DFT results

| Crystal | Symmetry | System | Method | Result | experimental value |
|---|---|---|---|---|---|
| heterogenite (cobalt oxyhydroxide) | R-3m, #166 | spin polarization neglected | r2SCAN | calculated Eg 1.68 eV | - |
| AlKSi | P-3m1, #164 | - | r2SCAN | ΔEf -0.05 eV per atom | - |
| Ba2PdTeO6 | I4/m | - | r2SCAN | net spin moment 0.00 μ_B/atom | - |
| LaI2 | P-3m1 | - | r2SCAN+rVV10 | V/N 39.9 Å³/atom | LaI2 (I4/mmm): volume = 35.81 Å³/atom (diffraction) |
| Bi2ScNaK2 | Ibam, #72 | - | r2SCAN+rVV10 | V/N 35.7 Å³/atom | - |
| ReLaLiO5 | C2/c, #15 | - | r2SCAN | V/N 13.0 Å³/atom | - |
| AlTi2 | Cmmm, #65 | - | r2SCAN | ΔEf -0.30 eV per atom | - |
| Au2HgO4 | I41/a, #88 | - | r2SCAN | high-frequency dielectric constant ε∞ (r2SCAN) 7.85 | - |